Sc2PtAg in P4/mmm, on the lattice of Sc2NiAg by HSE06 → calculated electronic band gap 0.00 eV
Al5Sb2As3 in Cm by PBEsol (remark: doubtful) → total (electronic + ionic) dielectric constant 12.5
Sc3Ti3W2Zn4 in I4/mmm by PBEsol+DMFT → largest paramagnetic-state d-shell local moment at long times 0.747 μB, maximum instantaneous local moment of a d shell 1.890 μB, effective mass enhancement 1.211
1T-PdSe2 in P-3m1, ε_[0001] = +1%, uniaxial by rev-vdW-DF2 → lowest zone-center optical phonon frequency (negative if imaginary) 121.3 cm^-1
Ba3Lu4O9 in R32 by r2SCAN+D3(BJ) → hole effective mass (harmonic mean over directions) 1.054 m0
MgCd4Te2Se3 in P1 by PBEsol → effective mass of electrons 0.08 m0
SrPdFeGe2 in F222 by PBEsol → DOS near EF (about ±0.4 eV) 0.746 states/eV per atom, electron spin polarization in an energy window around EF -20.19 %, max. Γ phonon freq. (computed cell) 250.1 cm^-1, largest on-site spin moment 1.943 μB
MgAu2Ga in P4/mmm by PBEsol → C33 120.6 GPa, C44 27.84 GPa, VRH Poisson's ratio 0.429, longitudinal sound velocity vl (polycrystalline) 3.231 km s⁻¹, vt (polycrystal) 1.138 km s⁻¹, ΘD (elastic) 150.3 K
La2S2Te in Immm by LC-ωPBE → calculated direct band gap 7.730 eV
ZnTiO3 in P-1, under biaxial strain of -1% in the (001) plane by HSEsol → calculated electronic band gap 4.90 eV; vs experimental value: unstrained ZnTiO3 (R-3): band gap = 3.1 eV
LaAuO in P4/nmm by PBEsol → lowest zone-center optical phonon frequency (negative if imaginary) 46.24 cm^-1, lattice thermal conductivity (κxx + κyy + κzz)/3 at 300 K 2.359 W/m·K, lattice thermal conductivity κ⊥ (normal to c) at 300 K 3.215 W/m·K, lattice thermal conductivity κL along c at 300 K 0.645 W/m·K, κl,avg (300 K, no isotope scattering) 2.366 W/m·K
YScCuAg in F-43m, constrained to the YScAuAg lattice by HSE06 → DOS near EF (about ±0.2 eV) 0.530 states/eV per atom, average band velocity magnitude at EF 5.857 10⁵ m/s
Ga5N2As3 in R3m by r2SCAN → unit-cell parameter a 3.697 Å, lattice constant c 45.45 Å, theoretical density 5.569 g/cc, mean distance to the closest neighbouring atom 2.168 Å, distance from gallium to the closest atom in its first coordination shell 1.929 Å, first-shell Ga bond distance (max.) 2.442 Å
Sr9Te2Se in C2/m by MACE-MPA-0 (machine-learned potential) → lowest zone-center optical phonon frequency (negative if imaginary) 38.67 cm^-1
MnFe2Ni in I4/mmm by LDA (remark: doubtful) → DOS near EF (about ±0.2 eV) 1.129 states/eV per atom, average band velocity magnitude at EF 2.429 10⁵ m/s, electron spin polarization in an energy window around EF -21.17 %, largest on-site spin moment 1.847 μB
AlTe in R-3m by vdW-DF2 → calculated direct band gap 1.055 eV
Cd4Hg2STe5 in P3m1 by Stillinger-Weber (force field) → bulk modulus B 46 GPa
AgCuGa2S2Te2 in C2 by SevenNet-l3i5 (machine-learned potential) → heat of formation -0.37 eV atom⁻¹
Ga3Al2P2Sb3 in R3m, constrained to the Ga3Al2As2Sb3 lattice by PBEsol (remark: without LO-TO splitting) → top zone-centre optical mode 396 cm^-1
Heusler Ni2ZnGe by rSCAN → DOS near EF (about ±0.2 eV) 0.442 states/eV per atom, average band velocity magnitude at EF 6.881 10⁵ m/s
LaHfN2 in R-3m by r2SCAN → DOS near EF (about ±0.2 eV) 0.263 states/eV per atom, average band velocity magnitude at EF 7.166 10⁵ m/s, direction-averaged ωp 5.274 eV, basal-plane Drude plasma energy ħω_p 5.622 eV, Drude plasma frequency for light polarized along c 4.500 eV, direction-averaged ρλ 13.77 10⁻¹⁶ Ω m²
α-BeSO4 by PBEsol → mean atomic volume 11.8 Å³ per atom; vs experimental value: volume = 11.59 Å³/atom (diffraction)
SnPtS2Te2 in P3m1, under biaxial strain of +1% in the (0001) plane by optB88-vdW → DOS near EF (about ±0.2 eV) 0.322 states/eV per atom
Pb4SSe2Te in P4/mmm, under biaxial strain of +1% in the (001) plane by LDA → strain energy 2.655 meV atom⁻¹, average in-plane stress (tensile positive) 1.507 GPa
Zr2TiAu in P4/mmm, +1.6% biaxial strain in the (100) plane, other dimensions held by HSE06 → calculated electronic band gap 0.00 eV
Y2LuAlS6 in R3 by MACE-MPA-0+D3(BJ) (machine-learned potential) → heat of formation -1.91 eV atom⁻¹
Sc2NS in R-3m by PBEsol → heat of formation -2.03 eV atom⁻¹
AgHg2InSe4 in I-42m, -3% equibiaxial strain in (001), other strain components zero by r2SCAN → strain energy 18.62 meV atom⁻¹, average in-plane stress (tensile positive) -3.696 GPa
MoGeSi in P-62m by PBEsol → lowest zone-center optical phonon frequency (negative if imaginary) 67.95 cm^-1
CdHg4SeTe4 in R3m, under biaxial strain of +3% in the (11-20) plane by HSE12s → calculated electronic band gap 0.00 eV
rock-salt ZrC, ε_[111] = -2%, uniaxial by rev-vdW-DF2 → DOS near EF (about ±0.2 eV) 0.151 states/eV per atom, average band velocity magnitude at EF 5.399 10⁵ m/s, strain energy 6.265 meV atom⁻¹, longitudinal stress in uniaxial tension (+) or compression (−) -7.707 GPa
CsRb5Au2Br4 in C2/m, -1.5% equibiaxial strain in (001), other strain components zero by r2SCAN → mean distance to the closest neighbouring atom 3.413 Å, distance from rubidium to the closest atom in its first coordination shell 3.392 Å, first-shell Rb bond distance (max.) 3.483 Å